Calculated properties

In2B3N3P2 (Cm, #8); PET-OMat-S (machine-learned potential) (remark: without LO-TO splitting); maximum zone-center phonon frequency (no LO-TO splitting) 1016 cm^-1
tungsten disulphide, two-dimensional crystal, +3.2% in-plane uniaxial strain perpendicular to the shortest lattice vector, other dimensions fixed; GFN1-xTB (tight binding) (remark: without LO-TO splitting); maximum zone-center phonon frequency (no LO-TO splitting) 440 cm^-1
WP (P-6m2), +3% biaxial strain in the (0001) plane; PET-OMat-S (machine-learned potential) (remark: without LO-TO splitting); maximum zone-center phonon frequency (no LO-TO splitting) 375 cm^-1
molybdenum(IV) sulfide, two-dimensional crystal, both in-plane lattice constants changed by +1.6%; SevenNet-l3i5 (machine-learned potential) (remark: without LO-TO splitting); maximum zone-center phonon frequency (no LO-TO splitting) 458 cm^-1
hexagonal indium(III) nitride, ε_biax = +2% in the (0001) plane; MACE-MPA-0 (machine-learned potential) (remark: without LO-TO splitting); maximum zone-center phonon frequency (no LO-TO splitting) 530 cm^-1 [experiment: InN (F-43m): highest zone-centre phonon 457 cm⁻¹ (film, Raman scattering)]
MgCdTe2 (I-42d), +3% uniaxial strain along [001], other dimensions held; PBEsol (remark: without LO-TO splitting); maximum zone-center phonon frequency (no LO-TO splitting) 247 cm^-1
Pt2CoNiSi4 (Pm, #6); MACE-MPA-0 (machine-learned potential) (remark: without LO-TO splitting); maximum zone-center phonon frequency (no LO-TO splitting) 418 cm^-1
Al4P2AsSb (Pmm2), +3% uniaxial strain along [001], other dimensions held; GFN1-xTB (tight binding) (remark: without LO-TO splitting); maximum zone-center phonon frequency (no LO-TO splitting) 386 cm^-1